First-principles data

At the HSEsol level, RuScSr2O6 (space group No. 225) (cell parameters taken from Ba2ScRuO6) shows a lowest optical-branch frequency at the BZ center (negative for an imaginary mode) of -111.7 1/cm. According to r2SCAN+D3(BJ), BiAlSe (space group No. 11) ([010] axis strained uniaxially by +1.2%) has a maximum first-shell Se–neighbour separation r_max of 2.490 Å and a mean transverse strain ε_trans of -0.374 %. At the LDA level, AgZn3InS5 (space group P1) (remark: doubtful: it includes the strain energy of another functional's geometry) shows a formation energy from the elements of -0.72 eV atom⁻¹. Measurements on TaPb2ScO6 (Fm-3m) find a highest zone-centre phonon of 830 cm⁻¹ (Raman scattering). According to PBEsol, TaPb2ScO6 (space group No. 38) (remark: without LO-TO splitting) has an ω_max(Γ) of 742 1/cm. According to r²SCAN, BiKSTe (space group No. 160) (remark: doubtful) has a direction-averaged hole mass m_h (harmonic mean) of 2.177 m_e. According to r²SCAN, PtSnSe4 (space group No. 74) has a bulk modulus B of 41 GPa. According to r²SCAN, InGa3P2Sb2 (space group P3m1) (+1.5% biaxial strain in the (0001) plane) has a computed E_g of 0.00 eV. According to PET-OMAD-S (machine-learned potential), ZnBe3Se4 (space group No. 215) has an energy of mixing ΔE_mix (reference states: ZnSe and BeSe, both in space group F-43m) of 20.75 meV/atom. According to PBEsol, Sr3SeTe2 (space group No. 71) has a bulk modulus B of 38 GPa. According to PBEsol, Tl2Se3 (thallium(III) selenide) (space group No. 15) has a formation energy from the elements of -0.02 eV atom⁻¹. According to r²SCAN, orthorhombic copper germanium selenide (space group No. 44) has a lowest optical-branch frequency at the BZ center (negative for an imaginary mode) of 53.02 1/cm. According to PBEsol, Zn2Pd4TiTa (space group No. 65) (remark: doubtful: it relaxed to a cell whose proportions differ from the given one's by over 8%) has a computed E_g of 0.00 eV. At the HSE06 level, ordered In0.25Ga0.5Al0.25P (space group No. 160) (cell parameters taken from InGa2AlAs4) shows a computed E_g of 1.33 eV. At the PBEsol level, MgZnY (space group P-62m) shows a formation energy from the elements of -0.10 eV atom⁻¹. According to r²SCAN, Na4HF3 (space group Pm-3m) has a static ε_r of 5.4. According to r2SCAN+rVV10, ZrCo2Ge2 (space group No. 139) has an average volume per atom of 14.2 A^3/atom. According to Stillinger-Weber (force field), ordered CdSe0.5S0.25Te0.25 (space group No. 6) has an average volume per atom of 28.4 A^3/atom. According to DD-r2SCANH, BaMgTiSe4 (space group P4/nbm) has a computed minimum direct energy gap of 3.757 eV. As measured, BN (hexagonal (layered), P63/mmc) has a smallest direct gap of 6.42 eV (film, 300 K, photocurrent excitation spectroscopy). According to r2SCAN+rVV10, BN (boron nitride) (space group No. 187) has a computed minimum direct energy gap of 5.056 eV. Experiment gives Zn2SiO4 (willemite, R-3) a band gap of 5.4 eV. At the r2SCANh level, wadsleyite-type zinc silicate shows a computed minimum direct energy gap of 4.106 eV. According to r²SCAN, CaSn2Sb (space group P4/mmm) (-1.5% biaxial strain in the (001) plane) (remark: without LO-TO splitting) has an ω_max(Γ) of 186 1/cm. According to r²SCAN, CdRbSbBr6 (space group No. 149) has a D_calc of 3.850 g/cm3, an average nearest-neighbor distance of 2.867 Å, an a-axis length of 7.240 Å, a lattice parameter c of 7.592 Å and a mean separation ⟨d⟩ between bromine and its 2 closest neighbors of 2.807 Å. At the PBEsol+SOC level, V2Ba2Se2OF2 (space group No. 139) ([100] axis strained uniaxially by -1.5%) (remark: not the ground state) shows a density of electronic states g(E) within roughly 0.2 eV on either side of the Fermi level of 0.628 states/eV per atom, a highest spin magnetic moment among all atomic sites of 1.784 μB and a maximum on-site orbital magnetic moment (absolute value) of 0.006 μB. According to PET-OMAD-S (machine-learned potential), ZnAg3La4 (space group No. 123) (4 GPa) (remark: doubtful: it relaxed to a cell whose proportions differ from the given one's by over 8%) has an average volume per atom of 24.4 A^3/atom. According to optB86b-vdW, HfPd3Au2 (space group Cmmm) (remark: doubtful: it includes the strain energy of another functional's geometry) has a formation energy from the elements of -0.60 eV atom⁻¹. At the PBEsol level, AlB2-type manganese diboride (space group No. 191) ([0001]–[11-20] shear strain: +3.38%) shows a density of electronic states g(E) within roughly 0.4 eV on either side of the Fermi level of 0.273 states/eV per atom, a highest Gamma-point phonon wavenumber of the calculated cell of 903.3 1/cm, an energy relative to the unstrained structure of 4.071 meV/atom and a stress in shear of 5.208 GPa. According to HSE06, Mn8N (space group No. 225) has a density of electronic states g(E) within roughly 0.2 eV on either side of the Fermi level of 0.548 states/eV per atom, a spin polarization near E_F of -53.78 % and a highest spin magnetic moment among all atomic sites of 4.429 μB. At the r²SCAN level, CdSnGeZnS4 (space group Pm) (remark: without LO-TO splitting) shows an ω_max(Γ) of 330 1/cm. According to MACE-MPA-0+D3(BJ) (machine-learned potential), GaCuBe2Se4 (space group No. 121) has a polycrystalline shear modulus in the Voigt-Reuss-Hill approximation of 35.28 GPa, an aggregate Young's modulus Y (VRH) of 91.92 GPa, an elastic stiffness coefficient c11 of 103.8 GPa, an elastic stiffness coefficient c12 of 59.88 GPa, an elastic stiffness coefficient c13 of 64.08 GPa and an elastic stiffness coefficient c33 of 116.8 GPa. According to r²SCAN, CaMg2Ag2 (space group I4/mmm) has an average volume per atom of 23.3 A^3/atom. According to HSE06, Al2Cu2Ti (space group No. 139) has a computed E_g of 0.00 eV. At the PBEsol level, Rh2FeMn3 (space group No. 123) shows a magnetization M of 1.84 μB per atom.